We ran GGA-PBE on tetragonal Mn₃Pt₄ (space group I4/mmm) and found that its maximum atomic magnetic moment μ_max is 3.67 Bohr magnetons, its saturation magnetic polarisation Js is 0.00 T, its absolute value of the spin polarization at EF is 0.0 % and its energy of the lowest non-ferromagnetic order relative to the ferromagnetic state is -316 meV per magnetic atom.

When hexagonal CaCo₅ (space group P6/mmm) is calculated with r²SCAN, the maximum atomic magnetic moment μ_max is 1.99 Bohr magnetons, the saturation magnetic polarisation Js is 1.22 T, the absolute value of the spin polarization at EF is 73 % and the energy of the lowest non-ferromagnetic order relative to the ferromagnetic state is 148 meV per magnetic atom.

We ran r²SCAN on rhombohedral IrF₆ (iridium(VI) fluoride) (space group R3̄) and found that its maximum atomic magnetic moment μ_max is 1.21 Bohr magnetons, its saturation magnetic polarisation Js is 0.00 T and its energy of the lowest non-ferromagnetic order relative to the ferromagnetic state is -6 meV per magnetic atom.

We ran r²SCAN+rVV10 on Fe2ClF5 (space group Imm2) and found that its maximum atomic magnetic moment μ_max is 3.92 Bohr magnetons, its saturation magnetic polarisation Js is 0.00 T and its energy of the lowest non-ferromagnetic order relative to the ferromagnetic state is -185 meV per magnetic atom.

We ran r²SCAN on tetragonal ReCoOsIr₅ (space group P4/nmm) and found that its maximum atomic magnetic moment μ_max is 2.05 Bohr magnetons and its energy of the lowest non-ferromagnetic order relative to the ferromagnetic state is -2 meV per magnetic atom.

When GdRu6P4 (space group P-6m2) is calculated with r²SCAN, the maximum atomic magnetic moment μ_max is 7.01 Bohr magnetons, the saturation magnetic polarisation Js is 0.00 T, the absolute value of the spin polarization at EF is 0.0 % and the energy of the lowest non-ferromagnetic order relative to the ferromagnetic state is -2 meV per magnetic atom.

When orthorhombic K₂LiOsO₆ (space group Fmm2) is calculated with r²SCAN, the maximum atomic magnetic moment μ_max is 0.80 Bohr magnetons, the saturation magnetic polarisation Js is 0.00 T and the energy of the lowest non-ferromagnetic order relative to the ferromagnetic state is -3 meV per magnetic atom.

When monoclinic TlV₂F₆ (space group C2/m) is calculated with r²SCAN+U, the maximum atomic magnetic moment μ_max is 2.01 Bohr magnetons, the saturation magnetic polarisation Js is 0.40 T and the absolute value of the spin polarization at EF is 100 %.

We ran r²SCAN+U+rVV10 on K2MnF5 (space group C2/m) (remark: the magnetic order is undecided) and found that its maximum atomic magnetic moment μ_max is 3.23 Bohr magnetons, its saturation magnetic polarisation Js is 0.33 T and its energy of the lowest non-ferromagnetic order relative to the ferromagnetic state is 0.0 meV per magnetic atom.

We ran r²SCAN on monoclinic Cr₅Te₈ (space group P2/m) and found that its maximum atomic magnetic moment μ_max is 3.53 Bohr magnetons, its saturation magnetic polarisation Js is 0.50 T, its absolute value of the spin polarization at EF is 49 % and its energy of the lowest non-ferromagnetic order relative to the ferromagnetic state is 39 meV per magnetic atom. Experimentally, CrTe1.6 (alloy, C2/m) has a saturation moment per atom of 0.9231 μB (saturation magnetization).

When rhombohedral Li₃Mn₄O₈ (space group R3̄m) is calculated with r²SCAN+U, the maximum atomic magnetic moment μ_max is 3.40 Bohr magnetons, the saturation magnetic polarisation Js is 0.73 T and the energy of the lowest non-ferromagnetic order relative to the ferromagnetic state is -56 meV per magnetic atom.

When orthorhombic LiCuRu₂O₆ (space group Immm) is calculated with r²SCAN (remark: the magnetic order is undecided), the maximum atomic magnetic moment μ_max is 1.19 Bohr magnetons, the saturation magnetic polarisation Js is 0.47 T, the absolute value of the spin polarization at EF is 89 % and the energy of the lowest non-ferromagnetic order relative to the ferromagnetic state is 2 meV per magnetic atom.

We ran r²SCAN on KGdGeTe4 (space group P21) (remark: the magnetic order is undecided) and found that its maximum atomic magnetic moment μ_max is 7.05 Bohr magnetons, its saturation magnetic polarisation Js is 0.00 T and its energy of the lowest non-ferromagnetic order relative to the ferromagnetic state is 0.0 meV per magnetic atom.

We ran r²SCAN on GdNbVN4 (space group Amm2) and found that its maximum atomic magnetic moment μ_max is 6.87 Bohr magnetons, its saturation magnetic polarisation Js is 0.98 T, its absolute value of the spin polarization at EF is 44 % and its energy of the lowest non-ferromagnetic order relative to the ferromagnetic state is -11.4 meV per magnetic atom.

We ran r²SCAN on triclinic CaGdI₅ (space group P1) (remark: the magnetic order is undecided) and found that its maximum atomic magnetic moment μ_max is 7.01 Bohr magnetons, its saturation magnetic polarisation Js is 0.20 T and its energy of the lowest non-ferromagnetic order relative to the ferromagnetic state is 0.0 meV per magnetic atom.

We ran r²SCAN+rVV10 on trigonal BaCd₂MnTe₄ (space group P3₁21) and found that its maximum atomic magnetic moment μ_max is 4.32 Bohr magnetons, its saturation magnetic polarisation Js is 0.00 T and its energy of the lowest non-ferromagnetic order relative to the ferromagnetic state is -9 meV per magnetic atom.